Computed values

| compound | symmetry | functional | remark | result | measured |
|---|---|---|---|---|---|
| β-Ge3N4 | P63/m | r2SCAN, harmonic | - | lowest Γ-point optical phonon frequency (r2SCAN, negative if imaginary) 113 1/cm; ω_max(Γ) (r2SCAN, no LO-TO splitting) 916 1/cm; ω_min at cell-doubling q-points (r2SCAN, negative if imaginary) 56 1/cm; frequency of the most unstable phonon mode from r2SCAN (negative, or 0 if all modes are stable) 0 1/cm; r²SCAN maximum phonon frequency ω_max 930 1/cm; r²SCAN mean phonon frequency 476 1/cm | Ge3N4 (Fd-3m): highest zone-centre phonon = 854 cm⁻¹ (polycrystal, Raman) |
| TiGeMoO6 | Pc | r2SCAN+U | - | volume per atom 10 Å^3/atom | - |
| Cs₃Ag₃Bi₂ | C2/m | DFT-r2SCAN | - | D_calc 5.69 g/cm^3; E_coh per atom 2.21 eV atom⁻¹ | - |
| BiSbCl8 | P2 | rev-vdW-DF2 | - | volume per atom 30 Å^3/atom | - |
| Fe2VO5 | P4122 | r2SCAN+U | - | D_calc 4.08 g/cm^3; energy above the convex hull of competing phases 57 meV/atom | - |
| PdSnGe | Cmce | DFT-r2SCAN | - | D_calc 8.42 g/cm^3; total density of states (TDOS) at EF 0.36 per eV per atom | - |
| MgSiO₃ | Fddd | SCAN | - | formation energy from the elements -2.9 eV atom⁻¹ | MgSiO3 (enstatite, Pbca): formation enthalpy = -3.2129 eV/atom (298 K) |
| Na2MgMn2P2F2 | Cmce | DFT-r2SCAN | - | volume per atom 15 Å^3/atom | - |
| MnGeO₃ | P6₃/mmc | DFT-r2SCAN | - | modulus of rigidity 54 GPa; Young modulus 146 GPa | - |
| ZnV3O7 | Pnma | r2SCAN+U | - | modulus of rigidity 38 GPa; Young modulus 98 GPa | - |
| Ba₂Mg₃O₅ | Immm | DFT-r2SCAN | - | volume per atom 14 Å^3/atom | - |
| Fe₄Al₂O₉ | P-3c1 | DFT-r2SCAN | - | magnetization M 0.0 μB per atom | - |
| Cu2ThO4 | I41/a | r2SCAN+U | not an altermagnet | transport spin polarization for the optimal current direction 0.00 %; max. AM spin splitting 0.00 eV; avg. altermagnetic splitting ΔE_avg 0.000 eV | - |
| BaCrS₃ | Immm | DFT-r2SCAN | - | calculated E_gap 0.7 eV | - |
| CuNiPtO4 | P4122 | r2SCAN+U | the magnetic order is undecided | maximum on-site magnetic moment 1.62 μ_B; Js 0.16 T; abs((N_↑ − N_↓)/(N_↑ + N_↓)) at EF 100 % | - |
| Eu3Hf3Sb4 | C2/m | PET-OMat, harmonic, on a structure that the potential relaxed and DFT didn't | - | MLIP-predicted lowest ω_opt(Γ) (< 0 if imaginary) 14 1/cm; MLIP highest zone-center phonon frequency without the non-analytical correction 198 1/cm; MLIP-predicted frequency of the softest cell-doubling mode (negative for an unstable mode) -5 1/cm; maximum phonon frequency (machine-learning potential) 200 1/cm | - |
| Mg13Sn3B7 | P-3 | DFT-r2SCAN | - | volume per atom 17 Å^3/atom | - |
| LiBa₄MnWTeO₁₂ | P-3m1 | r2SCAN+U | - | calculated E_gap 1.9 eV | - |
| WCuSi₂ | P4/mmm | DFT-r2SCAN | - | formation energy from the elements 0.1 eV atom⁻¹ | - |
| VCrAl (001) | I4mm | DFT-r2SCAN | may be polar | surface energy 2.2 J/m^2 | - |
| MnIrAl (114) | I4/mmm | DFT-r2SCAN | - | surface energy 2.0 J/m^2 | - |
| Sr₄HfTiO₈ | Cmmm | the RPA on formation and cohesion (on r2SCAN's orbitals) | from hcp Ti | RPA energy of formation ΔEf -3.39 eV atom⁻¹ | - |
| BaTi₃Ga₅ | P6/mmm | DFT-r2SCAN | - | formation energy from the elements -0.4 eV atom⁻¹ | - |
| HBO₂ (0001) | P3₂ | r2SCAN+rVV10 | - | surface energy 0.3 J/m^2 | - |